Calculated properties

Compound, Symmetry, Theory, Volume [Å³/atom], lab value
Fe2MoO6, No. 9, r2SCAN+U, 12.6, -
La2WO5(O2), No. 143, r2SCAN+rVV10, 13.0, -
AuReN2, No. 194, DFT-r2SCAN, 11.7, -
LaMnHfO5, P31m, r2SCAN+U, 13.0, -
MnTiGeO6, No. 31, r2SCAN+U, 9.7, -
SrC2, No. 64, r2SCAN+rVV10, 18.8, SrC2 (I4/mmm): volume = 19.09 Å³/atom (diffraction)
Sr3O2, Cmcm, DFT-r2SCAN, 25.8, -
Ga2Ge3Bi5, No. 166, r2SCAN+rVV10, 31.0, -
Zr4PtSi4, No. 12, DFT-r2SCAN, 17.4, -
SrBi2SiO6, No. 36, DFT-r2SCAN, 15.1, -
BeAl2O4, No. 227, DFT-r2SCAN, 8.1, BeAl2O4 (Pnma): volume = 8.14 Å³/atom (diffraction)
Ag2IrGa, No. 139, DFT-r2SCAN, 15.8, -
BaLaV2O6, No. 129, DFT-HSE06, 12.1, -
Ti3BeO, Cmcm, DFT-r2SCAN, 12.4, -
LaTa2NbN6, No. 119, DFT-r2SCAN, 14.2, -
CrIrSi2, P21/m, DFT-r2SCAN, 13.7, -
Zn2OS, No. 143, r2SCAN+rVV10, 15.3, -
YInSe2, No. 166, r2SCAN+rVV10, 28.0, -
AuCrS2, P63/mmc, DFT-HSE06, 19.4, AuCrS2 (R3m): volume = 18.78 Å³/atom (diffraction)
Y3WN5, No. 186, DFT-r2SCAN, 15.5, -
GeS3, No. 5, r2SCAN+rVV10, 24.3, -
Ta2B2C, No. 187, DFT-r2SCAN, 10.0, -
Sc9B, No. 12, DFT-r2SCAN, 22.7, -
MnCo2Cu2Be2Ga, No. 123, DFT-r2SCAN, 10.7, -